Computed values

Crystal & Symmetry & System & Method & Remark & Result & experimental value \\
\hline
rhombohedral RbIn$_2$BiI$_6$ & R3 & - & PBEsol & - & stiffness matrix element C44 4.57 GPa & - \\
rhombohedral CuAl$_4$ & R$\bar{3}$m & - & EAM (force field) & - & min. optical phonon freq. at Γ (imag. as negative) 72.30 cm⁻¹ & - \\
trigonal Al$_3$Co$_2$ & P$\bar{3}$m1 & - & PBEsol & - & stiffness matrix element C33 312.2 GPa; stiffness matrix element C44 81.60 GPa; Poisson's ratio from the Hill-averaged bulk and shear moduli 0.262; longitudinal sound speed in the polycrystalline material 7.285 km s⁻¹; polycrystalline shear wave velocity 4.138 km s⁻¹; elastic-constant Debye temperature T$_D$ 577.9 K & - \\
hexagonal SrHOI & P6$_3$mc & (0001)-plane biaxial strain: -3% & HSE06 & - & calculated E$_g$ (direct) 4.453 eV & - \\
Pb3SnSeTe3 & P4/mmm & +1% biaxial strain in the (001) plane & PET-OMat-S (machine-learned potential) & - & V/N 34.1 Å^3/atom & - \\
cubic ScAgPtZn & F$\bar{4}$3m & - & HSE06 & - & stiffness matrix element C44 54.12 GPa; Poisson's ratio from the Hill-averaged bulk and shear moduli 0.380 & - \\
tetragonal HfZrRu$_2$Sb$_2$ & P$\bar{4}$m2 & +1.2% [110] uniaxial strain & HSEsol & - & calculated bandgap 0.00 eV & - \\
La2TeS & P63/mmc & - & PET-MAD-S 1.6 (machine-learned potential) & - & stiffness matrix element C44 44.92 GPa; Poisson's ratio from the Hill-averaged bulk and shear moduli 0.318; longitudinal sound speed in the polycrystalline material 4.101 km s⁻¹; polycrystalline shear wave velocity 2.119 km s⁻¹; elastic-constant Debye temperature T$_D$ 228.1 K & - \\
tetragonal CaCu$_2$Si$_2$N & I4/mmm & - & MS-PBEl & - & electronic density of states near the Fermi level (within about 0.2 eV) 0.267 states/eV per atom & - \\
tetragonal AgTi$_4$ & I4/mmm & under +3% shear between [100] and [001] & HSE06 & - & min. optical phonon freq. at Γ (imag. as negative) 98.57 cm⁻¹ & - \\
orthorhombic In$_5$As$_2$Sb$_3$ & Imm2 & - & LDA & - & V/N 31.2 Å^3/atom & - \\
W2Rh & Fd-3m & - & HISS & - & calculated bandgap 0.00 eV & - \\
WTaMoRu & P4mm & - & PBEsol & - & E$_{form}$ -0.10 eV/atom & - \\
γ-InSe & R3m & -2% uniaxial strain along [1-100] & LDA & - & calculated E$_g$ (direct) 0.369 eV & unstrained InSe (rhombohedral, R3m): smallest direct gap 1.35 eV \\
orthorhombic LaInO3 & Pnma & - & SevenNet-0 (machine-learned potential) & - & E$_{form}$ -2.55 eV/atom & - \\
rhombohedral CrIr$_3$ & R$\bar{3}$m & - & PBEsol+DMFT & - & largest lasting magnetic moment of any d shell in the paramagnetic regime 1.077 μ_B; largest equal-time local magnetic moment of any d shell 2.303 μ_B; m*/m$_{band}$ 1.774 & - \\
orthorhombic Y$_3$SbSe$_2$ & Immm & - & HSEsol & - & V/N 25.0 Å^3/atom & - \\
tetragonal Pb$_4$SSe$_2$Te & P4/mmm & (001)-plane biaxial strain: +0.5% & PET-MAD-S 1.6 (machine-learned potential) & without LO-TO splitting & top zone-centre optical mode 186 cm⁻¹ & - \\
MgTiRhIn & F-43m & - & PBEsol & - & electron effective mass m* 1.21 m0 & - \\
orthorhombic HgMg$_3$S$_2$Se$_2$ & Pmm2 & - & PET-OMat-S (machine-learned potential) & - & min. optical phonon freq. at Γ (imag. as negative) 29.85 cm⁻¹ & - \\
tetragonal barium triselenide (BaSe$_3$) & P$\bar{4}$2$_1$m & - & r2SCAN & - & V/N 29.0 Å^3/atom & volume 28.15 Å³/atom (diffraction) \\
tetragonal In$_2$GaAlP$_4$ & P$\bar{4}$m2 & - & r2SCAN & - & min. optical phonon freq. at Γ (imag. as negative) 65.64 cm⁻¹; mean κ$_{lat}$ (T = 300 K) 38.96 W/(m K); in-plane (⊥ c) lattice thermal conductivity at room temperature 43.21 W/(m K); lattice thermal conductivity κ$_L$ along c at room temperature 30.46 W/(m K); mean κ$_{lat}$ of the monoisotopic crystal at room temperature 39.40 W/(m K) & - \\
rhombohedral MgSc$_2$HfO$_6$ & R3 & - & HSE06 & - & calculated bandgap 6.41 eV & - \\
Au3Ag & Pmm2 & at 1.5 GPa & r²SCAN-L & - & electronic density of states near the Fermi level (within about 0.2 eV) 0.318 states/eV per atom; average Fermi velocity 10.99 10⁵ m/s & - \\
tetragonal MgZr$_3$ & I4/mmm & (001)-plane biaxial strain: +1.5% & LDA & doubtful & average Fermi velocity 2.361 10⁵ m/s & - \\
tetragonal La$_2$PtMgN & P4/mmm & - & r2SCAN & - & E$_{form}$ -1.00 eV/atom & - \\
orthorhombic fluorine (F) & Fmmm & - & PBEsol+D3 & - & min. optical phonon freq. at Γ (imag. as negative) -34.68 cm⁻¹ & - \\
rhombohedral CsRbK$_2$CuAs$_2$ & R3m & - & r2SCAN & - & V/N 39.2 Å^3/atom & - \\
2H-CuGaO2 & P63/mmc & - & r2SCAN & - & min. optical phonon freq. at Γ (imag. as negative) 53.37 cm⁻¹; mean κ$_{lat}$ (T = 300 K) 30.66 W/(m K); lattice thermal conductivity κ$_L$ along c at room temperature 46.00 W/(m K); mean κ$_{lat}$ of the monoisotopic crystal at room temperature 31.21 W/(m K) & - \\
orthorhombic NH$_4$I & Imm2 & - & HSE06+BSE & - & E$_B$ of the lowest-lying direct exciton 0.625 eV & - \\
Ru4Zn3NiP4 & P-43m & - & HSE06 & doubtful & electronic density of states near the Fermi level (within about 0.4 eV) 0.428 states/eV per atom & - \\
Fr4Au4Se3S & Imm2 & - & PBEsol & - & orientationally averaged electronic relative permittivity ε$_r$,∞ 4.851; mean long-wavelength refractive index 2.203 & - \\